DFT results

Au2AgAl (P4/mmm) by DFT (PBEsol) → lowest optical phonon frequency at Γ (imaginary shown as negative) 63.61 1/cm
WHfO4 (Imm2), on the lattice of WTiO4 by DFT (PBEsol) → lowest optical phonon frequency at Γ (imaginary shown as negative) -122.4 1/cm
HfSiO4 (I4_1/amd), at 5 GPa by DFT (r2SCAN) → lowest optical phonon frequency at Γ (imaginary shown as negative) 129.8 1/cm, isotropic average of the lattice thermal conductivity tensor at 300 K 23.10 W/m-K, basal-plane (⊥ c) lattice thermal conductivity at T = 300 K 22.89 W/m-K, lattice thermal conductivity in the c direction at 300 K 23.51 W/m-K, Tr(κL)/3 at 300 K with zero isotopic mass variance 23.26 W/m-K [experiment: HfSiO4 (I41/amd) at ambient pressure: thermal conductivity 13.3 W/(m K) (polycrystal, 97.6% dense, 303 K, laser flash and hot disk), thermal conductivity 11 W/(m K) (polycrystal, 295 K)]
NbO (Pm-3m), +0.5% uniaxial strain along [111] by PET-OMat-S (machine-learned potential) → lowest optical phonon frequency at Γ (imaginary shown as negative) 131.4 1/cm
SbTe5 (P2/m), +3% biaxial strain in the (001) plane by PET-OMAD-S (machine-learned potential) → lowest optical phonon frequency at Γ (imaginary shown as negative) 11.56 1/cm
Ba4N2HI (R-3m) by hybrid DFT (HSE06) → lowest optical phonon frequency at Γ (imaginary shown as negative) 24.31 1/cm
Hg4ZnS5 (I-4m2), +1% uniaxial strain along [100] by optPBE-vdW → lowest optical phonon frequency at Γ (imaginary shown as negative) 10.20 1/cm
L12 Fe3Ge, +1.6% biaxial strain in the (001) plane by DFT (r2SCAN) → lowest optical phonon frequency at Γ (imaginary shown as negative) 183.8 1/cm
double perovskite Sr2AlTaO6 (Fm-3m), at 4 GPa by DFT (PBEsol) → lowest optical phonon frequency at Γ (imaginary shown as negative) -48.52 1/cm
LiGaSeS (I2_12_12_1), -0.75% biaxial strain in the (001) plane by CHGNet 0.3.0 (machine-learned potential) → lowest optical phonon frequency at Γ (imaginary shown as negative) 54.56 1/cm
ZrInAl2 (P4/mmm) by DFT (PBEsol) → lowest optical phonon frequency at Γ (imaginary shown as negative) 126.1 1/cm, phonon resistivity ρph perpendicular to c at T = 300 K 15.66 μΩ cm, phonon contribution to the c-axis resistivity at 300 K 13.45 μΩ cm, electron-phonon mass enhancement parameter λ 0.514, mean free path le of conduction electrons at 300 K 7.112 nm
Mo4AlC2As (P-6m2) by MACE-MPA-0 (machine-learned potential) → lowest optical phonon frequency at Γ (imaginary shown as negative) 66.02 1/cm
Sr3SSe2 (P-3m1) by DFT (PBEsol) → lowest optical phonon frequency at Γ (imaginary shown as negative) 80.23 1/cm, direction-averaged optical dielectric constant 5.231, n∞ (orientational average) 2.287, ne − no -0.004
MnIr (Pmma) by DFT (PBEsol) (remark: not the ground state; doubtful) → lowest optical phonon frequency at Γ (imaginary shown as negative) 112.3 1/cm
CsAgC2 (P4/mmm) by DFT (r2SCAN) → lowest optical phonon frequency at Γ (imaginary shown as negative) 29.97 1/cm
LaAgCuZn3 (P-6m2) by DFT (PBEsol) → lowest optical phonon frequency at Γ (imaginary shown as negative) 86.45 1/cm, phonon resistivity ρph perpendicular to c at T = 300 K 21.66 μΩ cm, phonon contribution to the c-axis resistivity at 300 K 17.44 μΩ cm, electron-phonon mass enhancement parameter λ 0.432, mean free path le of conduction electrons at 300 K 6.917 nm
monoclinic Ag2CO3 by hybrid DFT (HSE06) → lowest optical phonon frequency at Γ (imaginary shown as negative) 18.62 1/cm
ScSeF (P6_3/mmc) by DFT (r2SCAN) → lowest optical phonon frequency at Γ (imaginary shown as negative) 94.81 1/cm, isotropic average of the lattice thermal conductivity tensor at 300 K 2.007 W/m-K, basal-plane (⊥ c) lattice thermal conductivity at T = 300 K 1.863 W/m-K, lattice thermal conductivity in the c direction at 300 K 2.296 W/m-K, Tr(κL)/3 at 300 K with zero isotopic mass variance 2.018 W/m-K
VMoPtNi (Pmmm) by DFT (PBEsol) → lowest optical phonon frequency at Γ (imaginary shown as negative) 122.8 1/cm, electron-phonon mass enhancement parameter λ 0.529, mean free path le of conduction electrons at 300 K 5.241 nm
ZrMoSe3Te (P3m1), -0.5% biaxial strain in the (0001) plane by rVV10 → lowest optical phonon frequency at Γ (imaginary shown as negative) 18.09 1/cm
Li3AgCl4 (I-42m) by PBEsol+D3 → lowest optical phonon frequency at Γ (imaginary shown as negative) 51.95 1/cm
PtGe (P3m1) by DFT (r2SCAN) → lowest optical phonon frequency at Γ (imaginary shown as negative) 43.98 1/cm
HfTeS4 (C2/m) by HSE06+D3 → lowest optical phonon frequency at Γ (imaginary shown as negative) -55.15 1/cm
NbV3Ni2 (Fmm2), on the lattice of Ta3NbNi2 by hybrid DFT (HSE06) → lowest optical phonon frequency at Γ (imaginary shown as negative) 74.65 1/cm
epsilon1-Cu3Ge (Pmmn), -0.75% biaxial strain in the (001) plane by PET-OMat-S (machine-learned potential) → lowest optical phonon frequency at Γ (imaginary shown as negative) 97.14 1/cm
MoNbAl2 (P4/mmm) by PET-OMAD-S (machine-learned potential) → lowest optical phonon frequency at Γ (imaginary shown as negative) 192.0 1/cm
Zr3SSe5 (P3m1) by rVV10 → lowest optical phonon frequency at Γ (imaginary shown as negative) 21.45 1/cm
In4AsBi3 (P-43m) by hybrid DFT (HSE06) → lowest optical phonon frequency at Γ (imaginary shown as negative) 29.95 1/cm
Rh2Ni2Mg3In (Fmmm), +3% biaxial strain in the (100) plane by DFT (r2SCAN) → lowest optical phonon frequency at Γ (imaginary shown as negative) 64.68 1/cm
Nb2CrZn (P4/mmm), on the lattice of Nb2MoZn by hybrid DFT (HSE06) → lowest optical phonon frequency at Γ (imaginary shown as negative) 107.2 1/cm
MgBeSn2P2As2 (P1), +3% biaxial strain in the (001) plane by PET-OMat-S (machine-learned potential) → lowest optical phonon frequency at Γ (imaginary shown as negative) 78.88 1/cm
ZrMoTi2Si4 (Pm) by PET-OMAD-S (machine-learned potential) → lowest optical phonon frequency at Γ (imaginary shown as negative) 166.3 1/cm